Calculated properties

- tetragonal Mn<sub>3</sub>NbTaTi (space group I4/mmm): MACE-MPA-0 (machine-learned potential) energy of formation -0.3 eV/atom
- Nb2WS4Se2 (space group Cm), sheet, 1 layer: DFT (LDA) (remark: doubtful: it includes the strain energy of another functional's geometry) energy of formation -1.0 eV/atom
- proustite (silver orthothioarsenite): DFT-r2SCAN energy of formation -0.2 eV/atom; vs measured: formation enthalpy = -121.4 kJ/mol (powder, 298 K, EMF with solid electrolyte)
- hexagonal InTi<sub>6</sub>Sb<sub>2</sub> (space group P-62m): MACE-MPA-0 (machine-learned potential) energy of formation -0.3 eV/atom
- La3RhAl3Sn2 (space group P-62m): rev-vdW-DF2 (remark: doubtful: it includes the strain energy of another functional's geometry) energy of formation -0.7 eV/atom
- Na3BrI2 (space group I4/mmm): PET-OMAD-S (machine-learned potential) energy of formation -1.5 eV/atom
- Sr2Zn3InGe4 (space group P-4m2): DFT-HSE06 (remark: doubtful: it includes the strain energy of another functional's geometry) energy of formation -0.3 eV/atom
- monoclinic Sc<sub>8</sub>C<sub>2</sub>N<sub>3</sub> (space group C2/m): mBEEF (remark: doubtful: it includes the strain energy of another functional's geometry) energy of formation -1.2 eV/atom
- trigonal Sn<sub>2</sub>AuRh (space group P-3m1): PET-OMAD-S (machine-learned potential) energy of formation -0.4 eV/atom
- tetragonal PtRhMo (space group I4mm): DFT (LDA) (remark: doubtful: it includes the strain energy of another functional's geometry) energy of formation -0.3 eV/atom
- orthorhombic TlRbCsSb (space group Imm2): PET-OMat-S (machine-learned potential) energy of formation -0.3 eV/atom
- monoclinic Cu<sub>8</sub>Au<sub>3</sub> (space group C2/m): r2SCAN+SOC (remark: doubtful: it includes the strain energy of another functional's geometry) energy of formation 0.0 eV/atom
- BaNi2Ge (space group R-3m): DFT-HSE06 (remark: doubtful: it includes the strain energy of another functional's geometry) energy of formation -0.4 eV/atom
- tetragonal Al<sub>2</sub>Co<sub>3</sub>Nb (space group P4/mmm): DFT-r2SCAN energy of formation -0.4 eV/atom
- Cd5Se3Te2 (space group Imm2): DFT-HSE06 energy of formation -0.7 eV/atom
- CoSBr (space group C2/m), sheet, 1 layer: rev-vdW-DF2 energy of formation -0.5 eV/atom